Computed values

| Crystal | Symmetry | Case | Theory | Remark | Result | measured |
|---|---|---|---|---|---|---|
| hcp Cu | - | +1% uniaxial strain parallel to [11-20] | PBE | - | mean atomic volume 12 Å³/atom | unstrained Cu (Fm-3m): volume = 11.81 Å³/atom (diffraction) |
| Li6SnWS8 | P-42m | - | PBE | - | C44 1.57 GPa | - |
| ZnSnO2 | P4mm | - | LDA | - | conduction-band effective mass 0.47 m_0 | - |
| ordered Ge0.25Si0.75 | R3m | - | GW (G0W0 from PBE) | - | computed band gap 1.0 eV | - |
| AuZn3 | Pm-3m | - | PBEsol | - | B0 118 GPa | - |
| ordered Ge0.5Si0.5O2 | C2 | - | PBEsol | - | conduction-band effective mass 0.59 m_0 | - |
| LaYSc2O6 | I-42m | - | PBEsol | - | unit-cell edge length a 5.588 Å; length of lattice vector c 8.012 Å; ρ_calc 5.492 g/cc; mean distance to the closest neighbouring atom 2.115 Å; distance from oxygen to the closest atom in its first coordination shell 2.003 Å; longest O–neighbour distance in the first coordination sphere 2.079 Å | - |
| Ga2AlP3 | Imm2 | +4.5% shear strain between [001] and [100] | HSE06@PBE | - | computed minimum direct energy gap 2.588 eV | - |
| TaNbS2Se2 | P3m1 | - | PBE | doubtful | N(E) within ~0.4 eV of EF 0.667 states/eV per atom | - |
| hcp Ni | P63/mmc | (0001) plane strained biaxially by -1.5% | EAM (force field) | - | lowest q = 0 optical phonon frequency ν_opt (minus sign if imaginary) 141.5 1/cm | - |
| SrPdZnGe2 | I-4m2 | - | PBE+SOC | - | computed band gap 0.0 eV | - |
| InSc3Al2N6 | P3m1 | - | LDA | - | computed minimum direct energy gap 1.682 eV | - |
| wurtzite InP | P63mc | +4.5% shear strain between [11-20] and [1-100] | B3PW91 | - | computed band gap 1.3 eV | InP (P63mc): band gap = 1.42 eV (nanostructure, 300 K, photoluminescence) |
| Ni3Fe | R-3m | at a pressure of 3 GPa | r2SCAN | - | computed band gap 0.0 eV | - |
| YNbO4 | P21/c | -1.5% biaxial (100) strain at constant perpendicular cell length | HSE06@PBE | - | computed minimum direct energy gap 4.230 eV | unstrained YNbO4 (monoclinic fergusonite, C2/c): band gap = 4.55 eV (powder, UV-vis diffuse reflectance) |
| TiMoSe4 | P-6m2 | +0.75% uniaxial strain along [0001] | PBE+D3(BJ) | - | N(E) within ~0.2 eV of EF 0.224 states/eV per atom; strain energy per atom 0.163 meV per atom; tension-positive uniaxial stress 0.377 GPa | - |